Computed values

Crystal; Space group; Case; Method; Remark; Result; experiment
MnRh2Al3; P4/mmm; -0.75% biaxial strain in the (001) plane; HSE06; without LO-TO splitting; maximum zone-center phonon frequency (no LO-TO splitting) 397 cm^-1; -
MnZnO2; P-4m2; -; HSE06; -; "maximum zone-centre vibrational frequency of the computational cell 529.2 cm^-1; largest local spin magnetic moment μ_spin 4.269 μ_B; energy relative to the composition-weighted average of ZnO and MnO in their F-43m forms -10.17 meV/atom"; -
CrFe4Co; F-43m; -; HSEsol; -; V/N 12.7 Å³/atom; -
Zr4NiPd; I422; -; WC; doubtful: it includes the strain energy of another functional's geometry; formation enthalpy -0.41 eV per atom; -
La2RuZn3; R-3m; -; GGA-PBEsol; -; K_0 88 GPa; -
4H-zinc sulfide; -; -; vdW-DF; -; V/N 21.1 Å³/atom; volume = 19.81 Å³/atom (4-layer polytype, diffraction)
elpasolite Cs2KCuF6; -; (111) biaxial strain, ε = -2.4%; GGA-PBEsol; -; "largest local spin magnetic moment μ_spin 1.122 μ_B; strain energy per atom 3.878 meV/atom; ⟨σ_∥⟩ (tension positive) -1.481 GPa"; -
Mg4Bi2AsPO12; Amm2; -; HSE06; -; computed band-gap energy 4.95 eV; -
RuCo2Ga3; P4/mmm; -; PET-OMat-S (machine-learned potential); -; lowest zone-center optical phonon frequency (negative if imaginary) 98.58 cm^-1; -
Cd2HgZn3Se6; P3m1; -; MACE-MPA-0+D3(BJ) (machine-learned potential); -; lowest zone-center optical phonon frequency (negative if imaginary) 17.10 cm^-1; -
KHClI; Pm; -; r²SCAN; -; "shortest K nearest-neighbour distance 3.296 Å; longest K bond length in the first coordination shell 3.540 Å"; -
Ge3S2BrCl; Cm; -; GGA-PBEsol; -; electron band mass 0.25 m₀; -
ordered Sr0.5Ca0.5Mg2SiSn; Amm2; constrained to the SrCaMg4Ga2Sn2 lattice; HSE12; -; computed band-gap energy 0.00 eV; -
RhNiCuAl3; P4mm; -; HSE06; -; lowest zone-center optical phonon frequency (negative if imaginary) 120.3 cm^-1; -
HfTiVSi6; Cm; -; HSE06; -; D(E) averaged from about 0.2 eV below to about 0.2 eV above E_F 0.331 states/eV per atom; -
Cd3HgSe2Te2; P3m1; -; rev-vdW-DF2; -; K_0 40 GPa; -